Relaxed structures from a DFT study of Ce on Zr's site in PbZrO3 (Pbam)

They can include metastable forms and reference structures, such as a clean host or a free molecule. Learned potentials proposed many of the starting structures, and made any amorphous part.

A periodic cell (CeO48Pb16Zr15, charge -1, net moment 1 μB), relaxed in DD-RSH-CAM:
80
Lattice="-5.9157 0 8.2202 5.9157 0 8.2202 0 11.8259 0" pbc="T T T"
O 0.008 2.673 1.628
O -0.323 9.171 1.967
Ce 1.333 4.426 2.059
Zr -1.457 7.419 2.075
O 0.171 6.363 2.33
O 0.059 0.022 2.424
Pb 1.785 7.458 3.882
Pb -1.141 10.289 3.994
O -1.317 1.726 4.114
O -1.662 7.806 4.135
O 1.319 10.055 4.114
Pb 1.078 1.374 4.222
Pb -1.892 4.473 4.183
O 1.802 4.059 4.298
O -2.875 5.904 5.712
O 0.062 0.053 5.857
O 3.083 5.85 5.941
O 2.947 11.805 6.015
O 0.015 5.934 6.06
O -2.931 11.791 6.087
Zr -1.558 1.422 6.171
Zr 4.346 1.404 6.162
Zr 1.399 4.471 6.218
Zr -1.39 7.388 6.163
Zr 1.538 10.336 6.15
Zr -4.38 10.367 6.167
O -3.196 8.688 6.321
O 0.182 2.85 6.422
O -2.752 3.074 6.362
O 2.799 8.759 6.39
O -0.19 9.016 6.365
O 3.152 3.009 6.543
O -4.004 4.901 8.056
O 4.703 1.006 8.182
O -1.166 1.153 8.21
Pb -4.836 1.48 8.164
Pb 1.139 1.583 8.244
Pb -1.786 4.26 8.187
Pb 4.076 4.272 8.22
O -1.777 7.237 8.229
O 4.189 7.252 8.237
Pb -4.122 7.467 8.201
Pb 1.843 7.506 8.191
Pb -1.153 10.26 8.213
Pb 4.702 10.266 8.218
O -4.741 10.522 8.228
O 1.171 10.538 8.216
O 1.804 4.739 8.257
O -2.703 2.987 9.886
O 0.182 2.87 10.045
O 3.085 2.991 9.983
O 2.671 8.692 10.098
O -0.279 9.104 10.137
O -3.251 8.663 10.192
Zr -1.538 1.422 10.277
Zr 4.359 1.428 10.286
Zr 1.433 4.447 10.288
Zr -1.351 7.344 10.282
Zr -4.38 10.399 10.277
Zr 1.532 10.377 10.272
O 0.11 5.983 10.368
O 3.044 11.684 10.37
O -2.9 11.759 10.361
O 0.106 0.078 10.567
O 3.077 5.85 10.628
O -2.777 5.958 10.772
Pb 1.056 1.44 12.336
O -1.305 1.743 12.334
O 1.702 4.125 12.323
O -1.504 7.773 12.345
O 1.317 10.055 12.333
Pb -1.111 10.154 12.323
Pb -1.861 4.506 12.43
Pb 1.855 7.46 12.395
O 0.086 0.071 14.09
O 0.085 5.988 14.247
Zr 1.401 4.465 14.369
Zr -1.403 7.376 14.381
O -0.206 9.06 14.52
O 0.156 2.885 14.647

A periodic cell (CeO48Pb16Zr15, charge -2, net moment 2 μB), relaxed in DD-RSH-CAM with forces of up to 0.12 eV/Å left:
80
Lattice="-5.9157 0 8.2202 5.9157 0 8.2202 0 11.8259 0" pbc="T T T"
O 0.195 2.468 1.865
O -0.358 9.197 1.942
O 0.32 6.551 2.042
Ce 1.253 4.461 2.064
Zr -1.441 7.418 2.051
O -0.039 11.769 2.504
Pb 1.776 7.485 3.803
Pb -1.701 4.284 3.889
Pb 1.054 1.4 3.985
Pb -1.175 10.304 3.974
O -1.319 1.761 4.14
O -1.59 7.694 4.108
O 1.264 10.03 4.121
O 1.795 4.059 4.284
O -0.003 0 5.922
O -3.024 6.057 5.883
O 2.965 11.772 6.045
O 3.132 5.774 6.084
O 0.018 5.915 6.091
Zr -1.394 7.354 6.147
Zr -4.358 10.346 6.149
Zr 1.521 10.354 6.134
O -2.964 11.822 6.092
Zr -1.556 1.417 6.164
Zr 4.333 1.394 6.153
Zr 1.377 4.441 6.203
O -3.086 8.816 6.241
O 2.796 8.762 6.378
O -0.157 8.968 6.417
O 0.116 2.868 6.472
O -2.886 2.982 6.533
O 3.124 2.997 6.485
Pb 4.095 4.382 7.974
Pb -4.196 7.249 8.007
Pb -4.782 1.476 8.063
O -4.022 4.917 8.101
Pb 1.832 7.534 8.15
Pb -1.154 10.199 8.125
O 4.654 1.109 8.217
O -1.194 1.166 8.232
Pb 1.097 1.585 8.215
Pb -1.8 4.248 8.23
O 1.813 4.644 8.242
O -1.761 7.285 8.22
O 4.173 7.291 8.229
Pb 4.704 10.215 8.154
O 1.176 10.529 8.226
O -4.757 10.564 8.224
O 0.19 2.847 10.017
O -2.668 3.043 9.998
O 2.707 8.734 10.089
Zr 4.343 1.418 10.238
O 3.143 3.068 10.24
Zr -1.374 7.337 10.234
O -0.279 9.106 10.157
Zr -4.416 10.355 10.247
Zr -1.572 1.398 10.268
Zr 1.416 4.453 10.284
O 0.092 5.997 10.261
O -3.215 8.723 10.297
Zr 1.516 10.363 10.267
O -3.027 0.005 10.392
O 2.986 11.73 10.446
O 0.072 0.093 10.582
O 3.015 5.908 10.624
O -2.781 5.96 10.741
Pb 1.04 1.399 12.271
O -1.323 1.77 12.332
O 1.315 4.278 12.319
Pb -1.849 4.405 12.327
Pb -1.118 10.087 12.293
O 1.253 10.114 12.333
Pb 1.895 7.295 12.355
O -1.477 7.726 12.351
O 0.085 0.134 14.147
Zr 1.461 4.412 14.322
O 0.089 6.007 14.428
Zr -1.409 7.35 14.36
O -0.204 9.057 14.536
O 0.096 2.943 14.72

A periodic cell (CeO48Pb16Zr15, charge -3, net moment 1 μB), relaxed in DD-RSH-CAM:
80
Lattice="-5.9157 0 8.2202 5.9157 0 8.2202 0 11.8259 0" pbc="T T T"
O -0.049 2.739 1.607
O 0.256 6.37 1.939
O -0.21 9.15 2.009
Ce 1.452 4.292 2.227
O 0.029 0.043 2.354
Pb 1.299 7.168 3.95
Pb -1.16 10.198 3.869
Pb 1.141 1.131 4.148
O -1.326 1.724 4.102
O -1.201 7.528 4.119
O 1.277 10.32 4.116
Pb -1.825 4.439 4.183
O 0.723 4.964 4.303
O 0.111 0.136 5.931
O -2.764 5.832 5.865
O 2.927 0.021 5.991
O 3.075 5.892 5.977
O -3.111 8.737 6.026
O -2.949 11.822 6.035
Zr -1.546 1.412 6.133
Zr 1.465 4.422 6.096
O 2.98 8.877 6.118
Zr 4.347 1.392 6.172
Zr -1.46 7.373 6.195
Zr 1.562 10.272 6.166
Zr -4.343 10.365 6.188
O 0.143 2.923 6.391
O -2.805 3.055 6.355
O -0.13 9.036 6.36
O 3.121 3.006 6.538
O 0.153 6.12 6.531
Pb 1.123 1.503 8.122
Pb -1.807 4.247 8.113
O -4.074 4.843 8.101
O 4.649 1.069 8.179
O -1.167 1.192 8.183
Pb -4.869 1.486 8.197
O 1.781 4.728 8.232
Pb 1.315 7.036 8.242
Pb -4.555 7.105 8.228
O 4.446 7.537 8.206
Pb -1.13 10.048 8.239
Pb 4.756 10.07 8.191
O -4.662 10.496 8.221
O 1.281 10.575 8.213
Pb 4.075 4.218 8.3
O -1.634 7.49 8.251
O -2.687 2.937 9.804
O 0.163 2.868 10.04
O 3.038 2.988 9.992
O 0.187 6.062 10.081
O -0.115 9.043 10.05
Zr -1.517 1.39 10.24
Zr 4.35 1.404 10.282
Zr 1.391 4.393 10.304
Zr -1.456 7.381 10.324
Zr 4.389 7.369 10.253
O -2.992 8.844 10.344
Zr -4.305 10.319 10.265
Zr 1.538 10.352 10.251
O -2.966 0.015 10.369
O 3.142 5.804 10.441
O 0.132 0.077 10.541
O 2.859 8.784 10.468
O 3.004 11.726 10.455
O -2.808 6.004 10.757
Pb 1.048 1.359 12.308
O -1.283 1.738 12.326
O 1.699 4.22 12.317
O 1.215 10.041 12.34
Pb 1.608 7.647 12.412
O -1.064 7.758 12.353
Pb -1.868 4.321 12.452
Pb -1.19 10.105 12.466
O 0.097 0.088 14.109
Zr 1.369 4.445 14.334
Zr -1.477 7.358 14.356
O 0.249 6.16 14.526
O -0.165 9.12 14.514
O 0.139 2.9 14.683

A periodic cell (CeO48Pb16Zr15, charge -4, net moment 2 μB), relaxed in DD-RSH-CAM with forces of up to 0.12 eV/Å left:
80
Lattice="-5.9157 0 8.2202 5.9157 0 8.2202 0 11.8259 0" pbc="T T T"
O -0.095 2.786 1.492
O 0.215 6.355 2.05
Zr -1.456 7.382 2.048
O -0.299 9.126 1.967
Zr -1.494 1.409 2.104
Ce 1.443 4.391 2.123
O -0.007 11.776 2.301
Pb 1.79 7.498 3.877
Pb -1.067 10.334 3.967
O -1.417 1.74 4.129
O -1.593 7.679 4.118
O 1.294 10.034 4.102
Pb 1.716 1.99 4.206
Pb -1.795 4.284 4.218
O 0.62 4.164 4.323
O -2.88 5.898 5.805
O 3.025 5.812 5.868
O -0.029 11.723 5.986
Zr 1.545 10.364 6.138
O 3.066 11.692 6.083
O -2.921 11.8 6.139
Zr -1.445 1.387 6.152
Zr 4.387 1.376 6.224
Zr 1.428 4.462 6.175
Zr -1.386 7.367 6.188
O -3.174 8.71 6.194
Zr -4.354 10.374 6.177
O -2.731 3.075 6.344
O 0.085 6.01 6.282
O 2.731 8.688 6.295
O -0.16 8.966 6.363
O 0.088 2.879 6.706
O 3.182 2.976 6.686
Pb -1.719 4.289 8.074
O -4.046 4.918 8.073
Pb 1.772 7.433 8.137
Pb -1.128 10.331 8.112
O -1.126 1.004 8.241
O 4.721 0.951 8.189
Pb -4.78 1.548 8.18
Pb -4.228 7.291 8.217
O -1.817 7.293 8.241
O 4.138 7.31 8.195
O -4.72 10.487 8.219
O 1.221 10.473 8.222
Pb 1.205 1.637 8.302
Pb 4.108 4.261 8.348
O 1.759 4.732 8.253
Pb 4.723 10.28 8.261
O -2.69 2.906 9.598
O 0.158 2.878 10.04
O 3.057 2.973 10.008
Zr -1.526 1.413 10.229
O 2.708 8.71 10.19
O -0.266 9.117 10.174
Zr 1.414 4.51 10.299
O 0.145 6.073 10.258
Zr -1.371 7.372 10.263
O -3.263 8.665 10.257
Zr -4.365 10.41 10.266
Zr 1.537 10.364 10.266
O -2.854 11.714 10.327
O 3.025 11.719 10.37
O 3.067 5.84 10.506
O 0.137 0.098 10.58
O -2.759 5.945 10.758
Pb 1.072 1.437 12.31
O -1.284 1.692 12.348
O 1.581 4.171 12.326
O -1.548 7.798 12.336
O 1.308 10.067 12.341
Pb -1.092 10.17 12.337
Pb -1.833 4.342 12.435
Pb 1.928 7.51 12.421
O 0.128 0.084 14.1
Zr 1.382 4.507 14.348
O 0.147 6.108 14.412
Zr -1.436 7.378 14.355
O -0.246 9.075 14.485
O 0.178 2.877 14.693

A periodic cell (CeO48Pb16Zr15, charge +1, net moment 1 μB), relaxed in DD-RSH-CAM:
80
Lattice="-5.9157 0 8.2202 5.9157 0 8.2202 0 11.8259 0" pbc="T T T"
O 0.246 2.669 1.874
O -0.174 8.975 1.853
Ce 1.377 4.502 2.027
Zr -1.465 7.45 2.08
O -0.307 5.811 2.375
O -0.041 11.794 2.419
Pb -1.986 4.489 3.833
Pb 1.1 1.489 4.046
O -1.294 1.857 4.128
O -1.679 7.786 4.126
O 1.323 10.031 4.12
O 1.705 4.064 4.19
Pb -1.106 10.33 4.184
Pb 1.894 7.487 4.27
O -2.781 5.741 5.627
O 0.025 0.011 5.839
O 3.022 5.888 5.886
O -2.892 11.758 6.047
O 2.992 11.794 6.047
Zr 4.374 1.429 6.146
Zr -1.549 1.458 6.146
O 0.104 5.997 6.077
Zr -1.353 7.383 6.148
Zr 1.404 4.454 6.181
Zr -4.351 10.396 6.154
Zr 1.556 10.415 6.163
O -3.217 8.646 6.327
O 2.731 8.711 6.316
O -0.209 9.02 6.331
O 0.151 2.868 6.436
O 3.157 3.07 6.39
O -2.852 2.981 6.46
Pb -4.782 1.476 8.146
Pb -1.794 4.274 8.141
O -4.07 4.824 8.096
O -1.167 1.206 8.219
O 4.681 1.266 8.236
Pb 1.12 1.587 8.195
Pb 4.09 4.279 8.159
O 1.8 4.621 8.246
O -1.786 7.177 8.184
O 4.159 7.208 8.226
Pb -4.094 7.571 8.211
Pb 1.823 7.55 8.177
Pb 4.791 10.205 8.167
O -4.721 10.54 8.219
O 1.202 10.529 8.217
Pb -1.14 10.243 8.261
O -2.674 3.097 10.021
O 0.259 2.769 10.1
O 2.733 8.732 10.11
O -3.12 8.783 10.057
O -0.201 9.011 10.099
O 3.27 3.202 10.215
Zr -1.569 1.406 10.262
Zr 4.391 1.408 10.282
Zr 1.326 4.504 10.251
Zr -1.441 7.383 10.274
Zr -4.38 10.355 10.298
Zr 1.535 10.395 10.278
O -3.019 0.028 10.368
O 2.91 0.044 10.429
O -0.06 5.904 10.362
O -0.003 11.816 10.559
O 2.865 5.937 10.674
O -2.95 5.979 10.663
Pb 1.099 1.52 12.173
O -1.305 1.768 12.321
O 1.603 4.062 12.29
Pb -1.863 4.381 12.344
Pb 1.832 7.506 12.335
O 1.3 10.046 12.338
O -1.617 7.737 12.351
Pb -1.098 10.236 12.387
O 0.025 11.824 14.169
Zr 1.405 4.373 14.341
O 0.098 5.941 14.25
Zr -1.354 7.31 14.394
O 0.149 2.849 14.616
O -0.222 9.02 14.553

A periodic cell (CeO48Pb16Zr15, charge +4), relaxed in DD-RSH-CAM with forces of up to 0.10 eV/Å left:
80
Lattice="-5.9157 0 8.2202 5.9157 0 8.2202 0 11.8259 0" pbc="T T T"
O -0.254 9.085 1.83
Ce 1.435 4.599 2.047
Zr -1.465 7.431 2.041
Zr 1.502 10.411 2.094
O -0.115 5.968 2.168
O 0.003 0.069 2.478
Pb -1.883 4.395 4.01
O -1.327 1.789 4.117
O -1.649 7.766 4.1
O 1.269 10.058 4.133
Pb 1.094 1.333 4.249
O 1.629 4.071 4.159
Pb 1.871 7.598 4.171
Pb -1.127 10.205 4.164
O -2.98 5.98 5.801
O -0.072 0.002 5.887
O 2.958 5.915 5.878
O 2.83 0.086 6.099
Zr 4.278 1.42 6.11
Zr -1.436 7.377 6.128
Zr -1.544 1.527 6.193
Zr 1.381 4.476 6.158
O -0.063 5.876 6.17
Zr 1.502 10.362 6.213
O 2.758 8.747 6.295
O -0.209 9.016 6.29
O -3.267 0.328 6.4
O 0.175 2.826 6.433
O 3.234 3.142 6.369
O -2.695 3.201 6.375
O -3.08 8.896 6.448
Pb -4.836 1.17 7.672
Pb -1.711 4.47 8.016
O -4.051 4.936 8.134
O -1.162 1.197 8.235
Pb 1.118 1.591 8.228
Pb 4.076 4.254 8.246
O 1.797 4.602 8.243
O -1.764 7.207 8.226
O 4.11 7.248 8.209
Pb -4.093 7.548 8.202
Pb 1.789 7.476 8.166
Pb -1.224 10.23 8.157
Pb 4.708 10.201 8.195
O 1.153 10.473 8.229
O 4.907 1.419 8.318
O -4.776 10.894 8.285
O -4.33 2.312 9.487
O -3.019 2.783 9.743
O 2.654 8.67 10.126
O 0.155 2.821 10.153
O 3.273 3.082 10.152
O -3.217 8.737 10.154
O -0.3 9.077 10.212
Zr -1.479 1.31 10.281
Zr 4.277 1.276 10.334
Zr 1.377 4.481 10.268
Zr -1.415 7.351 10.272
Zr 1.485 10.328 10.267
O 2.912 11.766 10.334
O 0.068 5.989 10.402
O -2.86 11.692 10.503
O -2.852 5.871 10.628
O 2.924 5.922 10.641
O -0.007 11.81 10.552
Pb -1.24 10.227 12.103
Pb 1.81 7.351 12.175
Pb 1.092 1.666 12.272
O 1.647 4.104 12.322
O -1.321 1.754 12.355
O -1.654 7.733 12.353
O 1.306 10.131 12.355
Pb -1.792 4.513 12.587
O -0.095 5.824 14.205
O -0.065 0.034 14.323
Zr 1.454 10.289 14.311
Zr 1.464 4.531 14.383
Zr -1.403 7.362 14.4
O 0.398 2.714 14.579
O -0.104 8.978 14.714

A periodic cell (CeO48Pb16Zr15, charge +3, net moment 1 μB), relaxed in DD-RSH-CAM with forces of up to 0.11 eV/Å left:
80
Lattice="-5.9157 0 8.2202 5.9157 0 8.2202 0 11.8259 0" pbc="T T T"
O 0.17 0.262 2.114
Ce 1.408 4.717 2.052
O -0.268 5.897 2.147
O -0.294 9.063 2.101
Pb -1.911 4.35 3.918
O -1.208 1.721 4.074
O 1.449 4.074 4.133
O -1.779 7.68 4.136
Pb 1.837 7.703 4.102
Pb -1.143 10.058 4.148
O 1.293 10.203 4.126
Pb 1.091 1.481 4.381
O 2.919 5.893 5.871
O 0.037 0.08 6.062
Zr 4.348 1.417 6.127
Zr 1.366 4.517 6.126
O -0.228 9.008 6.134
O -3.05 0.043 6.171
O 2.941 0.004 6.216
Zr -1.594 1.409 6.156
O -2.802 3.063 6.235
O 3.186 3.128 6.193
O -2.965 5.85 6.229
Zr -1.496 7.394 6.154
O 2.716 8.727 6.203
Zr 1.509 10.418 6.191
O -0.133 5.851 6.278
O -3.16 8.776 6.331
O 0.118 2.874 6.359
Pb -1.669 4.408 7.693
Pb -4.735 1.515 7.82
Pb 4.805 10.24 8.029
Pb 1.727 7.677 8.139
O -1.308 1.465 8.225
Pb 1.059 1.724 8.208
Pb 4.062 4.134 8.234
O -4.439 4.239 8.184
O 1.715 4.351 8.227
O 4.113 7.44 8.207
O -1.682 7.565 8.244
Pb -4.137 7.804 8.223
Pb -1.223 10.12 8.244
O 1.225 10.13 8.22
O -4.66 10.187 8.247
O 4.693 1.752 8.278
O -3.514 2.386 10.239
O 0.265 2.773 10.245
O -2.525 3.226 10.227
Zr 1.347 4.532 10.248
Zr 4.394 7.441 10.241
O 2.58 8.62 10.246
O -3.242 8.737 10.25
Zr -1.459 1.258 10.266
Zr 4.318 1.273 10.277
O 3.326 3.117 10.272
Zr -1.445 7.369 10.272
O -0.312 9.093 10.281
Zr 1.503 10.377 10.276
Zr -4.415 10.468 10.286
O -2.739 11.538 10.339
O 2.99 11.722 10.268
O 0.053 11.819 10.288
O 0.004 5.981 10.363
O -2.978 6.032 10.525
O 2.87 5.92 10.58
Pb 1.748 7.451 12.12
Pb 1.12 1.788 12.248
Pb -1.243 10.16 12.162
O -1.285 1.532 12.327
O 1.62 4.181 12.315
O -1.694 7.731 12.339
O 1.255 10.164 12.322
Pb -1.725 4.474 12.715
O -0.182 5.793 14.196
O 0.206 2.766 14.303
Zr 1.518 10.365 14.31
Zr 1.367 4.512 14.384
Zr -1.458 7.386 14.391
O -0.204 8.977 14.521
O -0.029 11.812 14.625

A periodic cell (CeO48Pb16Zr15, charge -2), relaxed in DD-RSH-CAM with forces of up to 0.11 eV/Å left:
80
Lattice="-5.9157 0 8.2202 5.9157 0 8.2202 0 11.8259 0" pbc="T T T"
O 0.12 2.786 1.777
O 0.132 6.126 1.804
Zr -1.45 7.337 2.036
O -0.202 9.083 1.976
Ce 1.52 4.408 2.289
O 0.044 0.039 2.459
Pb -1.101 10.183 4.028
Pb 1.061 1.337 4.146
O -1.306 1.827 4.128
O -1.518 7.504 4.105
Pb 1.916 7.715 4.083
O 1.292 10.056 4.108
Pb -1.79 4.257 4.197
O 0.665 4.391 4.226
O 0.058 0.059 5.789
O 2.941 0.007 6.028
O -2.965 0.003 6.051
Zr 1.47 4.408 6.052
O -2.834 5.87 6.081
O -3.091 8.784 6.055
O 2.788 8.763 6.09
Zr -1.546 1.396 6.185
Zr 4.381 1.38 6.189
O 3.025 5.936 6.242
Zr -1.402 7.323 6.172
Zr -4.36 10.362 6.187
Zr 1.544 10.354 6.192
O -2.763 3.052 6.299
O 3.169 3.071 6.342
O -0.173 9.056 6.257
O 0.181 6.063 6.386
O 0.194 2.834 6.457
Pb 1.631 7.032 8.012
Pb -1.866 4.286 8.099
O -4.17 4.634 8.132
O -1.171 1.22 8.219
O 4.665 1.229 8.225
Pb -4.776 1.668 8.226
Pb 1.125 1.69 8.236
O 1.727 4.569 8.224
O -1.524 7.628 8.218
O 4.301 7.645 8.213
Pb -1.17 9.984 8.203
Pb 4.747 10.018 8.229
O -4.69 10.479 8.22
O 1.235 10.476 8.227
Pb 4.07 4.28 8.33
Pb -4.325 7.03 8.349
O -2.778 2.954 9.872
O 0.18 2.852 10.077
O 3.12 3.024 10.095
O -2.904 6.043 10.149
O 0.119 6.001 10.195
O -0.2 9.092 10.214
Zr -4.346 10.374 10.242
Zr -1.535 1.417 10.272
Zr 4.369 1.414 10.274
Zr 1.409 4.459 10.311
O 3.068 5.854 10.254
Zr -1.357 7.349 10.264
Zr 1.566 10.356 10.258
O -2.948 0.001 10.42
O -3.088 8.815 10.375
O 2.826 8.796 10.411
O 2.963 11.807 10.444
O 0.062 0.053 10.652
Pb 1.08 1.4 12.321
O -1.328 1.829 12.338
O 1.711 4.268 12.318
O -1.566 7.518 12.335
O 1.268 10.063 12.343
Pb -1.088 10.239 12.279
Pb 1.918 7.677 12.373
Pb -1.739 4.273 12.608
O 0.043 0.059 14.033
Zr 1.313 4.48 14.31
Zr -1.383 7.373 14.396
O -0.211 9.089 14.472
O 0.193 6.143 14.595
O 0.198 2.828 14.671

A periodic cell (CeO48Pb16Zr15, charge -4), relaxed in DD-RSH-CAM with forces of up to 0.17 eV/Å left:
80
Lattice="-5.9157 0 8.2202 5.9157 0 8.2202 0 11.8259 0" pbc="T T T"
O -0.027 2.851 1.516
Zr -1.418 7.373 2.048
O -0.24 9.042 2.003
Zr -1.474 1.417 2.1
Ce 1.482 4.362 2.086
O 0.114 6.117 2.082
O -0.034 11.726 2.277
Pb 1.821 7.507 3.985
Pb -1.039 10.322 3.974
O -1.403 1.757 4.118
O -1.597 7.647 4.127
O 1.331 10.053 4.109
Pb 1.96 2.09 4.152
O 0.76 4.187 4.231
Pb -1.777 4.276 4.173
O 3.052 5.779 5.836
O -2.906 5.916 5.859
O -0.031 11.712 6.002
Zr -1.431 1.398 6.13
O -2.918 11.803 6.138
Zr 4.284 1.427 6.219
Zr 1.495 4.383 6.168
O 0.103 5.983 6.23
Zr -1.34 7.345 6.18
O -3.198 8.709 6.229
Zr 1.545 10.346 6.162
Zr -4.357 10.389 6.168
O 3.123 11.599 6.208
O -2.754 3.075 6.316
O 2.694 8.636 6.274
O -0.161 8.962 6.331
O 0.055 2.911 6.713
O 3.142 2.98 6.944
Pb -1.683 4.301 8.002
Pb -4.787 1.545 8.077
O -4.121 4.877 8.111
Pb -4.159 7.35 8.105
Pb -1.144 10.396 8.117
O -1.154 1.017 8.226
O 4.721 0.987 8.211
O -1.81 7.28 8.238
O 4.127 7.293 8.204
Pb 1.762 7.373 8.207
Pb 4.723 10.363 8.247
O -4.727 10.464 8.213
O 1.207 10.471 8.235
Pb 1.18 1.62 8.335
O 1.747 4.809 8.277
Pb 4.137 4.314 8.41
O -2.732 2.943 9.449
O 0.113 2.906 10.051
O 3.096 3.023 10.078
Zr -1.604 1.451 10.218
O -3.253 8.638 10.238
O 2.732 8.734 10.213
O -0.26 9.087 10.211
O -2.824 11.653 10.241
Zr 1.392 4.524 10.306
O 0.105 6.08 10.276
Zr -1.402 7.402 10.264
Zr -4.357 10.379 10.257
Zr 1.539 10.372 10.273
O 3.01 11.763 10.364
O 0.105 0.106 10.546
O 3.006 5.899 10.542
O -2.817 5.864 10.738
Pb 1.025 1.402 12.308
O -1.299 1.631 12.345
O 1.61 4.205 12.329
O -1.632 7.772 12.338
O 1.296 10.132 12.346
Pb -1.781 4.395 12.379
Pb 1.953 7.463 12.392
Pb -1.102 10.197 12.353
O 0.109 0.107 14.152
Zr 1.379 4.505 14.345
O 0.144 6.118 14.393
Zr -1.439 7.388 14.377
O -0.27 9.085 14.457
O 0.112 2.904 14.647

A periodic cell (CeO48Pb16Zr15, charge +4), relaxed in DD-RSH-CAM with forces of up to 0.11 eV/Å left:
80
Lattice="-5.9157 0 8.2202 5.9157 0 8.2202 0 11.8259 0" pbc="T T T"
O -0.03 8.848 1.638
O 0.244 2.54 1.959
Ce 1.346 4.514 2.026
Zr -1.457 7.503 2.089
Zr 1.479 10.278 2.066
O -0.228 5.925 2.38
O -0.518 11.383 2.693
Pb -1.725 4.471 3.998
Pb 1.171 1.628 4.102
O -1.255 1.831 4.122
O -1.548 8.261 4.107
O 1.312 9.985 4.146
O 1.692 4.07 4.184
Pb 1.86 7.483 4.255
Pb -0.927 10.33 4.507
O -2.88 5.922 5.614
O -2.49 11.39 5.675
O 0.139 0.002 5.804
O 3.01 5.885 5.973
O 0.032 5.989 5.974
Zr -1.484 1.481 6.108
Zr -4.302 10.367 6.089
O 3.211 11.741 6.076
Zr 1.408 4.509 6.179
Zr -1.448 7.36 6.165
Zr 1.708 10.462 6.228
O 2.747 8.703 6.317
O -0.28 9.143 6.285
O 0.157 2.827 6.36
O -2.809 2.971 6.41
O 3.122 2.994 6.444
O -3.237 8.675 6.37
Pb 4.12 4.315 8.125
O -4.061 4.735 8.108
O -1.236 1.227 8.206
Pb -4.75 1.503 8.207
Pb 1.163 1.628 8.197
Pb -1.777 4.228 8.173
O 4.167 7.215 8.243
O -1.674 7.261 8.187
Pb 1.854 7.579 8.197
Pb -1.143 10.195 8.242
Pb 4.76 10.2 8.194
O 1.245 10.574 8.239
O -4.743 10.725 8.15
O 4.765 1.082 8.27
O 1.706 4.578 8.262
Pb -4.121 7.54 8.267
O 2.806 8.863 10.018
O -2.642 3.139 10.096
O 3.26 3.14 10.073
O -3.091 8.844 10.067
O -0.162 9.022 10.135
Zr -1.683 1.35 10.213
O 0.316 2.668 10.158
Zr 4.32 1.443 10.348
Zr 1.475 4.469 10.274
Zr -1.379 7.319 10.274
Zr 1.485 10.352 10.334
O -3.234 0.116 10.353
O -0.018 5.829 10.478
O -2.94 5.992 10.568
O -0.134 11.812 10.649
O 2.486 0.418 10.8
O 2.878 5.93 10.789
Pb 0.935 1.497 11.945
Pb -1.784 4.363 12.203
O -1.282 1.849 12.307
O 1.552 3.602 12.334
O -1.598 7.709 12.348
O 1.252 9.974 12.337
Pb -1.163 10.113 12.342
Pb 1.678 7.377 12.456
O 0.54 0.444 13.787
O 0.154 5.991 14.17
Zr 1.436 4.366 14.349
Zr -1.467 1.54 14.395
Zr -1.357 7.307 14.407
O -0.222 9.107 14.516
O 0.035 3.016 14.804

A periodic cell (CeO48Pb16Zr15, charge -4), relaxed in DD-RSH-CAM with forces of up to 0.16 eV/Å left:
80
Lattice="-5.9157 0 8.2202 5.9157 0 8.2202 0 11.8259 0" pbc="T T T"
Ce 1.262 4.335 1.849
O -0.168 8.951 1.925
O -0.106 11.729 1.988
Zr -1.406 7.351 2.104
O 0.095 6.097 2.483
O -0.119 2.853 2.674
Pb 1.798 7.266 3.994
O -1.945 1.672 4.116
O -1.747 7.704 4.105
O 1.355 10.174 4.093
O 1.796 4.135 4.179
Pb -1.436 4.034 4.296
Pb 1.428 1.759 4.431
Pb -1.19 10.242 4.4
O -0.059 2.897 5.821
O -2.993 5.992 5.844
O 2.879 6.045 5.759
O 0.041 0.05 5.923
O 0.037 5.882 6.039
O -2.634 11.453 5.969
O 3.04 11.718 6.044
Zr 1.588 10.391 6.142
Zr -1.559 1.358 6.158
Zr 4.403 1.452 6.158
O 2.761 2.707 6.208
Zr -1.383 7.262 6.151
O -3.257 8.714 6.229
O -0.264 9.018 6.16
Zr 1.644 4.509 6.274
O 2.82 8.779 6.334
Zr -4.394 10.558 6.254
O -2.891 3.034 6.363
Pb -4.616 1.649 8.016
O -3.992 4.927 8.114
O 4.644 1.398 8.174
O -1.315 1.62 8.183
O 1.031 4.117 8.213
Pb -1.648 4.152 8.154
O -1.712 7.334 8.176
O 4.286 7.271 8.197
Pb -4.104 7.688 8.201
O -4.678 10.17 8.219
O 1.238 10.299 8.172
Pb 4.24 4.542 8.297
Pb 1.925 7.678 8.269
Pb -1.066 10.189 8.368
Pb 1.398 1.79 8.472
Pb 4.769 10.329 8.549
O 3.004 2.988 9.873
O 2.853 8.827 10.008
O -3.09 8.782 10.105
O -0.083 8.911 10.056
O -3.01 0.03 10.175
O 2.898 0.044 10.191
Zr 4.424 1.466 10.25
O -2.579 3.198 10.16
O 2.97 5.865 10.158
O -0.089 11.7 10.221
Zr -1.51 1.376 10.281
Zr 1.464 4.508 10.256
O -0.069 5.818 10.321
Zr -1.387 7.367 10.275
Zr -4.362 10.397 10.328
Zr 1.547 10.411 10.315
O 0.273 2.68 10.361
O -2.93 5.975 10.652
Pb -1.832 4.411 12.035
O -1.505 1.615 12.288
Pb 1.29 1.826 12.349
O 1.624 4.138 12.286
O -1.563 7.683 12.292
O 1.376 10.161 12.316
Pb -1.14 10.268 12.581
Pb 1.789 7.615 12.652
O -0.123 11.715 14.056
O 0.011 5.958 14.287
Zr -1.417 7.391 14.345
O -0.165 8.991 14.304
O 0.138 2.844 14.363
Zr 1.444 4.535 14.394
